{"compound": "Au2SnMoS6", "space_group": "#1", "method": "r²SCAN+rVV10", "heat of formation [eV per atom]": -0.4}
{"compound": "Ta19Ir18Cu3", "space_group": "#123", "system": "along: 0 0 1", "method": "r²SCAN", "ideal strength in tension [GPa]": 22.6, "critical strain at the ideal tensile strength [%]": 10}
{"compound": "LuSc3O6", "space_group": "Pcca", "method": "r²SCAN", "mass density [g/cc]": 5.44, "E_compound − E_competing phases [meV atom⁻¹]": 11, "crystal binding energy relative to isolated atoms [eV per atom]": 7.19}
{"compound": "FePtInO5", "space_group": "#55", "method": "r²SCAN+U", "heat of formation [eV per atom]": -1.3}
{"compound": "LaAu3Zn5", "space_group": "#176", "method": "r²SCAN", "volume [Å³/atom]": 18}
{"compound": "forsterite (Mg2SiO4)", "space_group": "Pnma", "method": "HSE06", "volume [Å³/atom]": 10, "observed": "volume = 10.34 Å³/atom (diffraction)"}
{"compound": "InGeSb", "space_group": "#62", "method": "r²SCAN+rVV10", "heat of formation [eV per atom]": 0.0}
{"compound": "Cd3SeS2", "space_group": "#43", "method": "r²SCAN+rVV10", "magnetic moment [Bohr magnetons per atom]": 0.0}
{"compound": "Fe3Al4Si", "space_group": "C2/c", "system": "no spin", "method": "r²SCAN", "volume [Å³/atom]": 12}
{"compound": "Ga3SbAs2", "space_group": "#119", "method": "r²SCAN+rVV10", "heat of formation [eV per atom]": -0.3}
{"compound": "NiCu2GeP4", "space_group": "#8", "method": "r²SCAN+rVV10", "volume [Å³/atom]": 16}
{"compound": "Sc4Ge4NO2F27", "space_group": "#1", "method": "r²SCAN+rVV10", "mass density [g/cc]": 3.14, "crystal binding energy relative to isolated atoms [eV per atom]": 4.87}